Zr$_6$WPd in No. 139 by DFT (r2SCAN) → bulk modulus K 113 GPa
Y$_2$OsPt$_3$Si$_4$ in No. 115, (001) plane strained biaxially by -1.2% by DFT (r2SCAN) → lattice parameter a 4.077 Å, c-axis lattice parameter 10.05 Å, volumetric mass density 10.59 g/cm3, mean nearest-neighbor separation 2.558 Å, smallest first-neighbour distance of silicon 2.413 Å, maximum first-shell Si–neighbour separation r$_{max}$ 2.423 Å
In6PBi2Sb3 in Cm, +3% uniaxial strain along [001] by DFT (PBEsol) → average volume per atom 34.4 Å³/atom
Pt$_3$AgAu in No. 1 by EAM (force field) → modulus of rigidity (Hill average) 45.81 GPa, Young's modulus (Voigt–Reuss–Hill average) 127.9 GPa, Γ-point frequency of the computational cell's topmost phonon branch 184.9 cm-1, relative energy vs. Cm ordering 0.104 meV/atom, polycrystalline Poisson's ratio ν (Hill average) 0.396, polycrystalline P-wave velocity 3.740 km/s
Na$_2$HfCl$_4$Br$_2$ in No. 12 by hybrid DFT (HSE06) → volumetric mass density 3.035 g/cm3, mean nearest-neighbor separation 2.581 Å, lattice parameter a 13.30 Å, b 6.927 Å, c-axis lattice parameter 6.466 Å, angle between the a and c axes of the conventional cell 104.9 degrees
LuBiO2 in R-3m, +1.5% uniaxial strain along [0001] by revTPSS → near-Fermi-level density of states (DOS, window half-width ≈ 0.2 eV) 0.134 states/eV per atom
Nb in Im-3m by DFT-LDA → average volume per atom 17.2 Å³/atom; vs experiment: volume = 18.56 Å³/atom (diffraction)
GaBSbAs in No. 25 by DFT (r2SCAN) → near-Fermi-level density of states (DOS, window half-width ≈ 0.2 eV) 0.028 states/eV per atom
NaLi$_2$AgI$_4$ in No. 39 by PET-MAD-S 1.6+D3(BJ) (machine-learned potential) → formation energy -1.29 eV/atom
beta-oxygen (O), (0001) plane strained biaxially by -1% by HSE06+D3 (remark: doubtful) → directional harmonic mean hole mass ⟨1/m$_h$*⟩⁻¹ 4.782 m0
CH7P7S4 in Pc by rVV10 → bulk modulus K 14 GPa
CN$_2$OSe$_2$ in No. 19 by HSE06+D3(BJ) → computed direct gap E$_g$,dir 2.288 eV, median of the energy distribution of optical transitions 6.933 eV
K$_2$MoF$_6$ in No. 164 by MACE-MPA-0 (machine-learned potential) → lowest zone-center optical phonon frequency (negative if imaginary) -58.57 cm-1
Sc$_2$In$_2$Al$_3$N$_7$ in No. 8, -2.4% uniaxial deformation along [010] by vdW-DF-cx → m$_e$* 0.83 m0
Mg$_3$Zn$_4$S$_5$Se$_2$ in No. 160 by MACE-MPA-0 (machine-learned potential) → modulus of rigidity (Hill average) 22.52 GPa, Young's modulus (Voigt–Reuss–Hill average) 59.66 GPa, elastic constant C$_{11}$ 89.15 GPa, elastic constant C$_{12}$ 43.57 GPa, elastic constant C$_{13}$ 34.91 GPa, elastic constant C$_{33}$ 106.0 GPa
Cu$_4$Ge$_2$Se$_3$S$_3$ in No. 25, ordering with Pmm2 symmetry, 56% of pairs unlike by DFT-LDA → near-Fermi-level density of states (DOS, window half-width ≈ 0.4 eV) 0.179 states/eV per atom
Bi$_3$Se$_2$S$_2$ in No. 12 by DFT (PBEsol) → near-Fermi-level density of states (DOS, window half-width ≈ 0.2 eV) 0.392 states/eV per atom
PbSnHg$_2$Se$_4$ in No. 160 by PET-OMat-S (machine-learned potential) → average volume per atom 26.6 Å³/atom
TiSn3S7Te in P3m1, +2.4% uniaxial strain along [11-20] by r2SCAN+rVV10 → average transverse strain -0.675 %
YbPd$_3$B$_2$ in No. 191 by DFT (PBEsol) (remark: doubtful: two programs disagree under PBEsol) → near-Fermi-level density of states (DOS, window half-width ≈ 0.2 eV) 0.336 states/eV per atom
Li$_2$InBS$_4$ in No. 82 by DFT (r2SCAN) → average volume per atom 18.8 Å³/atom
Te$_2$O$_3$F$_2$ in No. 2, +3.6% uniaxial deformation along [100] by DFT-LDA → computed direct gap E$_g$,dir 3.459 eV
HfVSe3Te in Pm, on the lattice of HfTaSe3Te by HSE03 → maximum spin magnetic moment on a single atom 1.813 μ_B
Pb2Sb2S3Po2 in P-3m1 by HISS → computed direct gap E$_g$,dir 0.487 eV